Simulation summary

[DFT (r2SCAN)] NbTiC2 [P4/mmm, tetragonal]: plasma energy = 6.1 eV, root mean square Fermi speed = 0.71 ×10⁶ m/s, coupling weighted logarithmic mean phonon energy = 36 meV, coupling weighted root mean square phonon energy = 48 meV, lambda times mean square phonon energy = 1300 meV², phonon energy below which half of lambda lies = 33 meV
[DFT (r2SCAN)] TlPr [Pm-3m, cubic]: plasma energy = 3.5 eV, root mean square Fermi speed = 0.46 ×10⁶ m/s, states of both spins at Fermi level = 0.67 per eV per atom, electron phonon coupling lambda = 0.28, transport electron phonon coupling = 0.42, phonon energy below which half of the transport coupling lies = 6.2 meV
[DFT (r2SCAN)] NbZrBa2O6 [Fm-3m, cubic]: plasma energy = 3.4 eV, root mean square Fermi speed = 0.53 ×10⁶ m/s, coupling weighted logarithmic mean phonon energy = 32 meV, coupling weighted root mean square phonon energy = 44 meV, lambda times mean square phonon energy = 370 meV², phonon energy below which half of lambda lies = 40 meV
[DFT (r2SCAN)] Zn3LaGe [Cmcm, orthorhombic]: plasma energy = 4.6 eV, root mean square Fermi speed = 0.73 ×10⁶ m/s, states of both spins at Fermi level = 0.29 per eV per atom, electron phonon coupling lambda = 0.38, transport electron phonon coupling = 0.38, phonon energy below which half of the transport coupling lies = 12 meV
[DFT (r2SCAN)] Cu2LaGe2 [I4/mmm, tetragonal]: plasma energy = 5.1 eV, root mean square Fermi speed = 0.79 ×10⁶ m/s, coupling weighted logarithmic mean phonon energy = 13 meV, coupling weighted root mean square phonon energy = 16 meV, lambda times mean square phonon energy = 87 meV², phonon energy below which half of lambda lies = 13 meV
[DFT (r2SCAN)] NiIrZn2 [P4/mmm]: plasma energy = 5.6 eV, root mean square Fermi speed = 0.73 ×10⁶ m/s, coupling weighted logarithmic mean phonon energy = 13 meV, coupling weighted root mean square phonon energy = 16 meV, lambda times mean square phonon energy = 30 meV², phonon energy below which half of lambda lies = 13 meV
[DFT (r2SCAN)] Sc5Ni4Ga [P4/mmm]: plasma energy = 5.2 eV, root mean square Fermi speed = 0.52 ×10⁶ m/s, coupling weighted logarithmic mean phonon energy = 13 meV, coupling weighted root mean square phonon energy = 17 meV, lambda times mean square phonon energy = 100 meV², phonon energy below which half of lambda lies = 12 meV
[PBEsol+SOC] GaCoTh [P-62m, hexagonal]: plasma energy (a) = 2.5 eV, plasma energy (c) = 3.7 eV
[DFT (r2SCAN)] Ti4C3N [Pm-3m, cubic]: plasma energy = 4.8 eV, root mean square Fermi speed = 0.64 ×10⁶ m/s, states of both spins at Fermi level = 0.21 per eV per atom, electron phonon coupling lambda = 0.36, transport electron phonon coupling = 0.43, phonon energy below which half of the transport coupling lies = 45 meV
[DFT (r2SCAN)] Sn2AgZr [P4/nmm, tetragonal]: plasma energy = 4.1 eV, root mean square Fermi speed = 0.53 ×10⁶ m/s, states of both spins at Fermi level = 0.48 per eV per atom, electron phonon coupling lambda = 0.44, transport electron phonon coupling = 0.45, phonon energy below which half of the transport coupling lies = 16 meV
[DFT (r2SCAN)] neptunium [Pnma, orthorhombic]: plasma energy = 2.5 eV, root mean square Fermi speed = 0.14 ×10⁶ m/s, states of both spins at Fermi level = 2.15 per eV per atom, electron phonon coupling lambda = 0.50, transport electron phonon coupling = 0.50, phonon energy below which half of the transport coupling lies = 13 meV
[DFT (r2SCAN)] Ca3PtAl3Ge2 [P-62m]: plasma energy = 3.3 eV, root mean square Fermi speed = 0.54 ×10⁶ m/s, coupling weighted logarithmic mean phonon energy = 21 meV, coupling weighted root mean square phonon energy = 24 meV, lambda times mean square phonon energy = 170 meV², phonon energy below which half of lambda lies = 23 meV
[DFT (r2SCAN)] Ti2InC [P63/mmc]: plasma energy (a) = 4.2 eV, plasma energy (c) = 1.8 eV
[PBEsol+SOC] ScHfB4 [P6/mmm]: plasma energy (a) = 5.5 eV, plasma energy (c) = 5.3 eV
[DFT (r2SCAN)] B20 NiSi [P213]: plasma energy = 2.9 eV, root mean square Fermi speed = 0.36 ×10⁶ m/s, states of both spins at Fermi level = 0.27 per eV per atom, electron phonon coupling lambda = 0.24, transport electron phonon coupling = 0.26, phonon energy below which half of the transport coupling lies = 18 meV [experimental value: NiSi (Pnma): plasma energy = 3.8 eV (Drude fit to optical constants)]
[DFT (r2SCAN)] LaRhSi2 [Cmcm]: plasma energy (a) = 5.0 eV, plasma energy (b) = 2.7 eV, plasma energy (c) = 5.7 eV
[DFT (r2SCAN)] Ti5Ru4Zn [P4/mmm]: plasma energy = 2.7 eV, root mean square Fermi speed = 0.42 ×10⁶ m/s, coupling weighted logarithmic mean phonon energy = 25 meV, coupling weighted root mean square phonon energy = 28 meV, lambda times mean square phonon energy = 98 meV², phonon energy below which half of lambda lies = 27 meV
[PBEsol+SOC] CaMgAu5 [I-4m2]: plasma energy = 4.6 eV, root mean square Fermi speed = 0.66 ×10⁶ m/s, coupling weighted logarithmic mean phonon energy = 8.7 meV, coupling weighted root mean square phonon energy = 12 meV, lambda times mean square phonon energy = 46 meV², phonon energy below which half of lambda lies = 8.4 meV
[DFT (r2SCAN)] Hf3Ge2 [P4/mbm, tetragonal]: plasma energy (a) = 3.3 eV, plasma energy (c) = 3.7 eV
[DFT (r2SCAN)] HgPdLa [P-62m, hexagonal]: plasma energy (a) = 3.0 eV, plasma energy (c) = 4.3 eV
[PBEsol+SOC] Sn2Zr [Fddd, orthorhombic]: plasma energy (a) = 4.7 eV, plasma energy (b) = 4.5 eV, plasma energy (c) = 4.3 eV
[PBEsol+SOC] Ta4NbW [P4/mmm]: plasma energy (a) = 7.7 eV, plasma energy (c) = 5.6 eV
[DFT (r2SCAN)] spinel Ir2CuS4: plasma energy = 2.3 eV, root mean square Fermi speed = 0.26 ×10⁶ m/s, states of both spins at Fermi level = 0.50 per eV per atom, electron phonon coupling lambda = 0.59, transport electron phonon coupling = 0.60, phonon energy below which half of the transport coupling lies = 13 meV
[PBEsol+SOC] YZnSn2 [P4/nmm]: plasma energy = 4.9 eV, root mean square Fermi speed = 0.72 ×10⁶ m/s, coupling weighted logarithmic mean phonon energy = 6.0 meV, coupling weighted root mean square phonon energy = 11 meV, lambda times mean square phonon energy = 84 meV², phonon energy below which half of lambda lies = 7.2 meV
[PBEsol+SOC] Pd3Te2 [R32, rhombohedral]: plasma energy = 3.7 eV, root mean square Fermi speed = 0.58 ×10⁶ m/s, coupling weighted logarithmic mean phonon energy = 13 meV, coupling weighted root mean square phonon energy = 16 meV, lambda times mean square phonon energy = 45 meV², phonon energy below which half of lambda lies = 14 meV
[DFT (r2SCAN)] Al2CuMg [Cmcm, orthorhombic]: plasma energy (a) = 6.9 eV, plasma energy (b) = 5.5 eV, plasma energy (c) = 7.1 eV
[DFT (r2SCAN)] L12 Ga3Ho: plasma energy = 7.3 eV, root mean square Fermi speed = 0.94 ×10⁶ m/s, states of both spins at Fermi level = 0.44 per eV per atom, electron phonon coupling lambda = 0.70, transport electron phonon coupling = 0.71, phonon energy below which half of the transport coupling lies = 12 meV
[DFT (r2SCAN)] Zr4SiN2 [Cmcm, orthorhombic]: plasma energy = 2.9 eV, root mean square Fermi speed = 0.34 ×10⁶ m/s, states of both spins at Fermi level = 0.42 per eV per atom, electron phonon coupling lambda = 0.53, transport electron phonon coupling = 0.53, phonon energy below which half of the transport coupling lies = 23 meV
[DFT-PBEsol] Ni5Ge3 [C2/c, monoclinic]: plasma energy = 3.5 eV, root mean square Fermi speed = 0.30 ×10⁶ m/s, coupling weighted logarithmic mean phonon energy = 14 meV, coupling weighted root mean square phonon energy = 18 meV, lambda times mean square phonon energy = 120 meV², phonon energy below which half of lambda lies = 14 meV
[DFT (r2SCAN)] InZrIr2 [I4/mmm, tetragonal]: plasma energy = 5.2 eV, root mean square Fermi speed = 0.87 ×10⁶ m/s, states of both spins at Fermi level = 0.23 per eV per atom, electron phonon coupling lambda = 0.19, transport electron phonon coupling = 0.21, phonon energy below which half of the transport coupling lies = 13 meV
[DFT (r2SCAN)] AlGa3Pd4Sr2 [P-4m2, tetragonal]: plasma energy = 4.9 eV, root mean square Fermi speed = 0.61 ×10⁶ m/s, coupling weighted logarithmic mean phonon energy = 7.8 meV, coupling weighted root mean square phonon energy = 12 meV, lambda times mean square phonon energy = 90 meV², phonon energy below which half of lambda lies = 7.6 meV
[DFT (r2SCAN)] NiAs-type SnCu [P6_3/mmc, hexagonal]: plasma energy = 8.3 eV, root mean square Fermi speed = 1.25 ×10⁶ m/s, coupling weighted logarithmic mean phonon energy = 11 meV, coupling weighted root mean square phonon energy = 13 meV, lambda times mean square phonon energy = 62 meV², phonon energy below which half of lambda lies = 12 meV